First-principles data

- HgCaF<sub>4</sub> (space group #65): DFT-PBEsol m<sub>e</sub>* 0.58 m_0
- ordered Hf<sub>0.5</sub>Ti<sub>0.5</sub>N (space group #187): DFT-PBEsol frequency of the lowest Γ-point optical mode (negative values denote imaginary frequencies) 191.7 1/cm
- SbBN2 (space group P-62m): DFT (LDA) formation enthalpy 0.24 eV/atom
- ilmenite-type lithium niobate (space group #148), biaxial ε<sub>∥</sub> = -1.5%, (0001) plane: DFT-PBEsol mean atomic volume 10.8 Å³/atom [observed: unstrained LiNbO3 (R-3): volume 11.26 Å³/atom (diffraction)]
- Sn<sub>2</sub>TiS<sub>3</sub>Se<sub>3</sub> (space group #156), -2.4% strain along [1-100], no Poisson relaxation: PBE+D3(BJ) (remark: doubtful: the cells may differ in a second way, such as a distortion that only some of them made, so their differences needn't come from the stated change) average nearest-neighbor distance 2.549 Å, shortest center-to-vertex distance in the Ti coordination polyhedron 2.429 Å, maximum first-shell bond length around titanium 2.630 Å
- GeSiO4 (space group F-43m), at 1.5 GPa: DFT-PBEsol mean atomic volume 18.7 Å³/atom
- Ta2Ir (space group I4/mcm): DFT (LDA) (remark: doubtful: it includes the strain energy of another functional's geometry) formation enthalpy -0.35 eV/atom
- CdCs<sub>2</sub>Se<sub>2</sub>O<sub>6</sub> (space group #166): MACE-MPA-0 (machine-learned potential) mean atomic volume 19.8 Å³/atom [observed: volume 18.52 Å³/atom (298 K, diffraction)]